Task: estimate the r2SCAN+U result for ZnV2O6 (space group C2/c, #15).
Answer: volume per atom 15 Å³/atom
Experiment gives ZnV2O6 (C2) a volume of 11.07 Å³/atom (diffraction).

Task: estimate the r2SCAN meta-GGA result for CoSi2 (space group P4/mmm).
Answer: volume per atom 12 Å³/atom
Measurements on CoSi2 (Fm-3m) find a volume of 12.87 Å³/atom (diffraction).

Q: What does r2SCAN meta-GGA give for Heusler MgNi2In?
A: The volume per atom is 14 Å³/atom.

Q: What does r2SCAN+U give for Ni5OF8 (space group P-1, #2)?
A: The volume per atom is 11 Å³/atom.

Task: estimate the r2SCAN+rVV10 result for InGaS3 (space group P3c1, #158).
Answer: volume per atom 23 Å³/atom

Q: What does r2SCAN+rVV10 give for Li3NdOTeSe (space group P4/nmm)?
A: The volume per atom is 19 Å³/atom.

Q: What does r2SCAN+U give for Ba4Mn3Th(PO4)8 (space group C2/m)?
A: The volume per atom is 14 Å³/atom.

Task: estimate the r2SCANh result for Ra4TiO6 (space group I4/mmm, #139).
Answer: volume per atom 19 Å³/atom

Q: What does r2SCAN+rVV10 give for Ra5PS3 (space group Cm, #8)?
A: The volume per atom is 41 Å³/atom.

Q: What does r2SCAN+rVV10 give for CsCdThPSe2 (space group Cmc2_1, #36)?
A: The volume per atom is 32 Å³/atom.

Task: estimate the r2SCAN meta-GGA result for LiAlGeSiN4 (space group Pc, #7).
Answer: volume per atom 10 Å³/atom

Q: What does r2SCAN+rVV10 give for KBaCaYTe4 (space group P2/m, #10)?
A: The volume per atom is 36 Å³/atom.